Simulation summary

pyrochlore Y2Ti2O7 in #227 | PBE0 | calculated band gap 5.3 eV
pyrochlore KTaO3 | HSE06 | calculated least direct gap 5.11 eV [lab value: KTaO3 (Pm-3m): smallest direct gap 4.15 eV (295 K, spectroscopic ellipsometry)]
LaAl in Cmcm | r2SCAN+rVV10 | formation energy -0.5 eV/atom
ordered PbInI0.5Br2.5 in #1 | r2SCAN | volume 40 Å³/atom
NiP8 in #1 | r2SCAN | volume 18 Å³/atom
KAuI2 in #140 | HSE06 | calculated band gap 3.7 eV
Cs2LiSbS4 in #5 | r2SCAN | largest longitudinal piezoelectric stress coefficient 0.17 C/m² | hydrostatic piezoelectric coefficient 2.5 pC/N | least principal strain coefficient in a field along the polar axis -4.8 pC/N
Na8Ga26N25 in #156, wavelength: 633, thickness: 10 | r2SCAN, for the best-conducting or the mean polarisation | energy of the lowest plasmon for the best-conducting or the mean polarisation 1.93 eV
GaGeSiP in #160 | HSE06 | calculated least direct gap 1.70 eV
PdSeO3 in #11 | r2SCAN+rVV10 | magnetic moment 0.0 μB/atom
Ba3N in P63/mcm, element: Ba | PBEsol, harmonic | frequency of the lowest optical phonon at the zone's centre by PBEsol (negative if imaginary) 45 cm⁻¹ | highest phonon at Γ without the LO shift by PBEsol 383 cm⁻¹ | lowest phonon among the waves that double the cell (negative if imaginary) by PBEsol 12 cm⁻¹ | most imaginary phonon (negative, or 0 if there is none) by PBEsol 0 cm⁻¹ | top of the phonon spectrum by PBEsol 391 cm⁻¹ | mean phonon frequency by PBEsol 117 cm⁻¹
BaSi5 in #191 | PBEsol | volume 19 Å³/atom
Si4CH3Br in #143 | HSE06+D3 | volume 16 Å³/atom
Mg2Cu in #62 | r2SCAN+rVV10 | volume 17 Å³/atom [lab value: Mg2Cu (Fddd): volume 18.22 Å³/atom (diffraction)]
SrInGe in #62 | r2SCAN+rVV10 | spin polarisation of the current, negative for the minority spin 0.0 % | root-mean-square Fermi velocity 7.51 10⁵ m/s | lowest plasma frequency of any direction 2.29 eV | resistivity times mean free path 28.7 10⁻¹⁶ Ω m² | resistivity times mean free path, along the best axis 14.8 10⁻¹⁶ Ω m² | resistivity times mean free path, along the worst axis 64.3 10⁻¹⁶ Ω m²
NbO2F in #9 | r2SCAN+rVV10 | highest vibration at Γ, without the longitudinal shift 986 cm⁻¹ | strongest Raman line between 120 and 400 cm⁻¹ 122 cm⁻¹ | scattering efficiency of the strongest Raman line between 120 and 400 cm⁻¹ 906.6 10⁻⁹ per cm and steradian | scattering efficiency of all the Raman lines between 120 and 400 cm⁻¹, longitudinal ones aside 3532.6 10⁻⁹ per cm and steradian | share of the strongest Raman line between 120 and 400 cm⁻¹ in the spectrum's area 12 %